DFT results

- monoclinic Sr2Cu2Cr2TeS5 (space group #6): HSEsol largest atomic spin magnetic moment 3.070 μ_B
- Co4Ni5 (space group I4/mmm): SevenNet-0 (machine-learned potential) elastic stiffness coefficient c44 104.4 GPa, Hill-averaged Poisson ratio 0.337, longitudinal sound velocity vl (polycrystalline) 5.733 km/s, isotropic aggregate VS 2.845 km/s, Debye temperature ΘD from the average sound velocity 428.9 K
- tetragonal TaV5C4 (space group #83): DFT-PBEsol DOS near EF (about ±0.2 eV) 0.526 states/eV per atom, VRH shear modulus G 166.6 GPa, Hill-averaged Young's modulus 422.3 GPa, elastic stiffness coefficient c11 545.1 GPa, elastic stiffness coefficient c12 187.7 GPa, elastic stiffness coefficient c13 190.1 GPa
- tetragonal Y4ZrN5 (space group #87): r2SCAN-L mean atomic volume 13.9 Å3/atom
- tetragonal FeNiAl2 (space group #123): SCAN+rVV10 E_form -0.58 eV atom⁻¹ [lab value: AlFe0.5Ni0.5 (alloy, Pm-3m): formation enthalpy = -89 kJ/mol (high-temperature direct synthesis calorimetry)]
- cubic ScIrCoGe (space group #216): optB88-vdW calculated Eg 0.00 eV
- CdSnBe2Te4 (space group C2): DFT (LDA) mean atomic volume 26.5 Å3/atom
- AgScTe2 (space group I-42d): SevenNet-l3i5 (machine-learned potential) E_form -0.68 eV atom⁻¹
- orthorhombic Ag2SiSe3 (space group #36): DFT-HSE06 calculated minimum direct energy gap 1.850 eV, directional harmonic mean hole mass ⟨1/mh*⟩⁻¹ 0.699 m0
- K2AgRhCl6 (space group Fm-3m): DFT-HSE06 mean atomic volume 25.4 Å3/atom
- tetragonal Mg2CdHgTe4 (space group #82), ε_biax = +3% in the (001) plane, all other strains zero: TASK effective mass of electrons 0.24 m0
- orthorhombic LaZn4Ga2 (space group #65), at 5 GPa: DFT-PBEsol DOS near EF (about ±0.2 eV) 0.295 states/eV per atom